Calculated properties

| Crystal | Space group | Case | Functional | Calculated band gap [eV] | measured |
|---|---|---|---|---|---|
| fcc metallic rhodium | - | at 2.5 GPa | GGA-PBEsol | 0.00 | Rh (Fm-3m) at ambient pressure: band gap = 0 eV (a metal, no gap) |
| orthorhombic In₃NAs₂ | Imm2, #44 | +3% biaxial strain in the (001) plane, other dimensions held | WC | 0.00 | - |